compound & space group & case & theory & remark & result & measured \\
\hline
Ga2AlAs3 & Imm2 & - & r2SCAN & - & calculated band-gap energy 1.43 eV & - \\
Sc$_{4}$InAl$_{2}$GaN$_{8}$ & P2/m, no. 10 & Si$_\text{Al}$, sublattice concentration 1/4 & LDA & doubtful: it includes the strain energy of another functional's geometry & substitution energy E$_{sub}$ 1.71 eV & - \\
beta-Si$_{3}$N$_{4}$ & - & C$_\text{N}$ (site 2 of 2), x_C = 12.5% & LDA & - & net spin magnetization integrated over the cell 0.986 Bohr magnetons; largest local spin magnetic moment μ$_{spin}$ 0.698 Bohr magnetons & - \\
LiBiCl$_{2}$Br$_{2}$ & Cmmm, no. 65 & 2D slab, 1L nanosheet & PBE+D3(BJ) & - & formation energy from the elements -1.20 eV/atom & - \\
C15 LuFe$_{2}$ & Fd$\bar{3}$m, no. 227 & - & PBE & - & DOS near E$_{F}$ (about ±0.4 eV) 0.938 states/eV per atom; degree of spin polarisation around E$_{F}$ -9.77 %; largest local spin magnetic moment μ$_{spin}$ 1.804 Bohr magnetons & ordered moment = 1.69 μB (polycrystal, for Fe, 4.2 K, 57Fe spin-echo NMR) \\
NiCu$_{6}$ (100) & C2/m, no. 12 & 4.2 Å thick layer & PBE & - & E$_{vac}$ − E$_{F}$ 4.70 eV & - \\
elpasolite K$_{2}$NaAlH$_{6}$ & - & - & PBEsol & - & mean atomic volume 12.8 A^3/atom & - \\
ReAl$_{6}$ & Cmcm, no. 63 & Zn$_\text{Al}$ (site 2 of 3), sublattice concentration 1/24 & PBE & - & substitution energy E$_{sub}$ 0.17 eV & - \\